First-principles data

| Crystal | Symmetry | Case | Method | Remark | Result | observed |
|---|---|---|---|---|---|---|
| C24H12Cl4N4O2S8 | P-1 | at 0.5 GPa | rVV10 | - | mean atomic volume 12 Å3/atom | C24H12Cl4N4O2S8 (P-1) at ambient pressure: volume = 13.26 Å³/atom (293 K, diffraction) |
| MnCo2In | Fm-3m | on the lattice of MnCo2Al | GGA-PBEsol | - | Debye temperature (elastic) 480.1 K | - |
| ramsdellite TiO<sub>2</sub> | - | -2.4% uniaxial strain along [001] | LDA | - | calculated E<sub>g</sub>^dir 2.562 eV | unstrained TiO2 (anatase, I41/amd): smallest direct gap = 3.5 eV |
| CsMnRuO<sub>6</sub> | P-31m | - | BEEF-vdW | doubtful: it includes the strain energy of another functional's geometry | ΔE<sub>f</sub> -1.3 eV/atom | - |